ZnMoN2 (P63mc), +1% biaxial strain in the (10-10) plane by r2SCAN (remark: without LO-TO splitting) -> highest-frequency Γ mode without LO–TO splitting 842 cm^-1
Ag2SbGaO4 (P-3m1) by HSE06 (remark: without LO-TO splitting) -> highest-frequency Γ mode without LO–TO splitting 646 cm^-1
ordered GaSe0.5S0.5 (R3m), uniaxially strained by +1% along [1-100], zero transverse strain by rVV10 (remark: without LO-TO splitting) -> highest-frequency Γ mode without LO–TO splitting 320 cm^-1; vs lab value: unstrained GaSe0.5S0.5 (alloy, layered hexagonal, P63/mmc): highest zone-centre phonon 340 cm⁻¹ (Raman spectroscopy)
ordered Mg0.75Hg0.25Te (P-43m) by r2SCAN (remark: without LO-TO splitting) -> highest-frequency Γ mode without LO–TO splitting 267 cm^-1